r2SCAN+D3(BJ) run on ordered Hf₀.₇₅Zr₀.₂₅Se₂ (P2/m, monoclinic), Se-site S (S_Se) (site 2 of 4), substituted fraction x = 1/16 finished: substitution energy = -0.48 eV
optB88-vdW run on polar orthorhombic HfO₂ (Pca2₁, orthorhombic), O-site P (P_O) (3-fold site), substituted fraction x = 1/16 (remark: doubtful: it includes the strain energy of another functional's geometry) finished: substitution energy = 8.45 eV
SevenNet-0+D3(BJ) (machine-learned potential) run on Li₄GeO₄ (Cmcm, orthorhombic) finished: energy of formation = -2.11 eV per atom
r2SCAN run on ordered Al₀.₇₅In₀.₂₅P₀.₂₅As₀.₇₅ (Pm, monoclinic), neutral In-on-Al antisite defect (In_Al) (next to 4 As), relative to the pure elements, supercell of 32 atoms (remark: doubtful: it includes the strain energy of another functional's geometry) finished: defect formation energy = 0.73 eV
PBE+D3(BJ) run on SnP₂O₆ (R3, rhombohedral), P-site Si (Si_P) (site 1 of 2), 25% Si-doped finished: net spin moment of the cell = 1 μB, largest spin moment on one atom = 0.132 μB
LDA run on W3Ge2Si4, (100) film, about 12 Å thick ({112} on the underlying tetragonal axes), with Pt for the outermost Si finished: density of states within about 0.2 eV of the Fermi level = 0.558 states/eV per atom
rev-vdW-DF2 run on corundum-type Ga₂O₃ finished: calculated band gap = 2.77 eV [experiment: band gap = 5.1 eV (α, corundum)]
PBE run on In₂AlP₂As (112̄0) (P3m1, trigonal), 8.3 Å thick film finished: electron affinity = 3.91 eV
PBEsol run on CdGeP₂ (R3m, rhombohedral) finished: lattice constant a = 4.011 Å, lattice constant c = 19.64 Å, density = 4.497 g/cm³, mean distance to the nearest neighbour = 2.362 Å, shortest distance between two atoms = 2.254 Å [experiment: CdGeP2 (chalcopyrite, I-42d): density = 4.618 g/cm³ (X-ray)]
HSE06 run on SnGe2O6 (C2/c), (001) surface, 10.6 Å film finished: ionization potential = 8.50 eV
HSE06@PBE run on SiO₂ (010) (Cc, monoclinic), 13.1 Å thick film finished: calculated smallest direct gap = 3.562 eV [experiment: bulk SiO2 (P42/mnm): optical gap = 8.75 eV (single crystal, 290 K, optical absorption threshold)]
r2SCAN run on TaVO5 (Pmm2) finished: lattice constant a = 3.719 Å, lattice constant b = 12.41 Å, lattice constant c = 3.931 Å
PBEsol run on Fe₅Co₂MnPtNi (Pm, monoclinic) (remark: doubtful) finished: energy of formation = 0.03 eV per atom
RPBE run on CuIn2Al3O8 (P1) finished: largest spin moment on one atom = 0.000 μB
PBE run on ZrGeO₄ (001) (I4₁/a, tetragonal), 10.5 Å thick film finished: electron affinity = 3.57 eV
r2SCAN run on YSc₂InGa₂N₆ (Cm, monoclinic) finished: energy of formation = -1.01 eV per atom